Calculated properties

We ran WC on NbMnP2 (space group P-3m1) (constrained to the MnVP2 lattice) and found that its DOS within ~0.2 eV of EF is 0.570 states/eV per atom, its average Fermi velocity is 3.248 10⁵ m/s, its electron spin polarization in an energy window around EF is 2.79 % and its maximum spin magnetic moment on a single atom is 1.214 μB.
We ran MACE-MPA-0 (machine-learned potential) on Cd2CaAs2 (space group P-3m1) ((0001) plane strained biaxially by -1.5%) and found that its lowest zone-centre optic mode frequency (negative when imaginary) is 62.43 cm⁻¹.
We ran PBEsol on Al6Zn3Nb4Si3 (space group Pmm2) (+2% equibiaxial strain in (010), other strain components zero) and found that its DOS within ~0.4 eV of EF is 0.294 states/eV per atom, its energy relative to the unstrained structure is 10.92 meV/atom and its mean biaxial stress (tension positive) is 5.815 GPa.
When ordered Cd0.5Zn0.5O (space group Pmc21) (uniaxial strain ε = +1% along [001]) is calculated with PBE, the distance from oxygen to the furthest atom in its first coordination sphere is 2.245 Å and the mean lateral strain ε_lat is -0.347 %.
When a 2D form of GaSBr (biaxial in-plane strain ε = -0.5%) is calculated with PET-MAD-S 1.6 (machine-learned potential), the lowest zone-centre optic mode frequency (negative when imaginary) is 50.15 cm⁻¹.
We ran PBEsol on ordered Si0.5Ge0.5 (space group R3m) ((11-20) plane strained biaxially by -1%) and found that its unit-cell edge length a is 3.896 Å, its c is 38.00 Å, its density is 3.987 g/cm3, its average nearest-neighbor distance ⟨dNN⟩ is 2.367 Å, its min. Ge–1NN distance is 2.375 Å and its distance from germanium to the furthest atom in its first coordination sphere is 2.439 Å.
We ran PBEsol on Cs2AgYCl6 (space group P4/mmm) and found that its stiffness matrix element C13 is 10.41 GPa, its stiffness matrix element C33 is 21.88 GPa, its stiffness matrix element C44 is 6.42 GPa, its Voigt-Reuss-Hill Poisson ratio ν_VRH is 0.294, its polycrystalline longitudinal elastic wave velocity vl is 3.143 km s⁻¹ and its transverse wave speed cT in a polycrystalline solid is 1.697 km s⁻¹.
When Y2PTe2Se (space group P-3m1) is calculated with MACE-MPA-0 (machine-learned potential), the lowest zone-centre optic mode frequency (negative when imaginary) is 57.86 cm⁻¹.
We ran PBEsol on cubic calcium zirconate (space group Pm-3m) (remark: doubtful) and found that its directionally averaged hole effective mass (harmonic mean) is 1.264 m_e.
We ran PBEsol on SnGeS3Se (space group P1) (+3% biaxial strain in the (001) plane, other dimensions held) (remark: doubtful) and found that its directionally averaged hole effective mass (harmonic mean) is 0.977 m_e.
When cubic K2TeCl6 (space group Fm-3m) is calculated with HSE06, the calculated Eg (direct) is 3.578 eV.
We ran MACE-MPA-0 (machine-learned potential) on InGa3AlSb5 (space group Imm2) (+1.2% biaxial strain in the (001) plane) and found that its cell volume per atom is 31.3 Å³ per atom.
We ran PBEsol on AuCs2AsI6 (space group P4/mmm) (constrained to the Cs2AuSbI6 lattice) (remark: doubtful) and found that its DOS within ~0.2 eV of EF is 0.317 states/eV per atom.
We ran BLYP on HfGeSi2O8 (space group P3m1) and found that its calculated electronic band gap is 4.09 eV.
When Mg2SSe (space group R-3m) is calculated with PET-MAD-S 1.6 (machine-learned potential) (remark: without LO-TO splitting), the maximum zone-center phonon frequency (no LO-TO splitting) is 349 cm⁻¹.
When Pd3NiGe4 (space group Pm) ((001) plane strained biaxially by +2.4%) is calculated with r2SCAN, the calculated electronic band gap is 0.00 eV.
When ordered ZnS0.5Se0.5 (space group P3m1) (uniaxial strain ε = +1.5% along [11-20]) is calculated with revTPSS, the calculated Eg (direct) is 1.536 eV.
When ordered In0.75Ga0.25P0.5As0.5 (space group Pm) is calculated with PBE, the calculated electronic band gap is 0.00 eV.
We ran SevenNet-l3i5 (machine-learned potential) on ScCsSeTe (space group Pmm2) (remark: without LO-TO splitting) and found that its maximum zone-center phonon frequency (no LO-TO splitting) is 228 cm⁻¹.
When WTiCu2O6 (space group R3) is calculated with PBE, the directionally averaged hole effective mass (harmonic mean) is 2.198 m_e.
We ran HSE06@PBE on Cs2NaLaCl6 (cesium sodium lanthanum chloride) (space group Fm-3m) (constrained to the Cs2NaInCl6 lattice) and found that its calculated Eg (direct) is 6.729 eV.
When Ni4Pd4CoFe3 (space group Pmm2) is calculated with MACE-MPA-0 (machine-learned potential), the formation enthalpy is -0.04 eV per atom.
When W2HfTa2C5 (space group C2/m) is calculated with revTPSS, the DOS within ~0.2 eV of EF is 0.323 states/eV per atom.
When Lu2Si2O7 (C2/m) is measured, the optical gap is 7.15 eV (10 K, exciton peak in synchrotron VUV luminescence excitation). We ran PBE0@PBE on Lu2Si2O7 (space group C2/m) and found that its calculated Eg (direct) is 7.420 eV.